C1 Si1 V3 in Cmcm, no. 63 by DFT-r2SCAN -> mass per unit volume 5.59 g cm⁻³, decomposition energy (negative if stable) 26 meV per atom, cohesive energy (E_coh) 5.89 eV per atom, density of states at the Fermi level 0.58 per eV per atom
Mn2 O6 Sm1 Tb1 in Pmn2_1, no. 31 by r²SCAN+U+rVV10 -> mass per unit volume 7.43 g cm⁻³, decomposition energy (negative if stable) 1 meV per atom
Al1 Be1 In1 S4 in I-4, no. 82 by DFT-HSE06 -> magnetic moment per atom 0.00 μB/atom
F5 I1 Pb3 in P2_1/m, no. 11 by DFT-PBE -> atomic volume 21.6 Å³ per atom
B1 Li1 O3 Pb1 in P-1, no. 2 by DFT-r2SCAN -> atomic volume 14.7 Å³ per atom
D019 MoCo3 by DFT-r2SCAN -> atomic volume 11.5 Å³ per atom [experiment: volume = 11.69 Å³/atom (diffraction)]
Cs4 Na2 O1 in I4/mmm, no. 139 by DFT-PBE -> mass per unit volume 2.35 g cm⁻³, decomposition energy (negative if stable) 128 meV per atom, cohesive energy (E_coh) 1.55 eV per atom
Cl1 Li2 O3 V1 in P2_1/m, no. 11 by a learned potential, which relaxed it where DFT didn't -> MLIP-relaxed volume 13.18 Å³ per atom, energy of formation from structural optimisation using only a machine-learning force field -2.334 eV per atom, energy above hull (E_hull) from relaxation with only a machine learning interatomic potential 21 meV per atom
Cu1 La1 P2 Zn1 in P3m1, no. 156 by DFT-PBE -> atomic volume 19.5 Å³ per atom
B2 P1 S1 in P-3m1, no. 164 by DD-r²SCANH -> theoretical energy band gap 1.99 eV
GeB2O5 in P-421m by DFT-PBE -> mass per unit volume 2.05 g cm⁻³, decomposition energy (negative if stable) 100 meV per atom, cohesive energy (E_coh) 5.97 eV per atom
K1 La1 O2 in R-3m, no. 166 by DFT-HSE06 -> theoretical smallest valence-to-conduction band separation at the same k-point 5.22 eV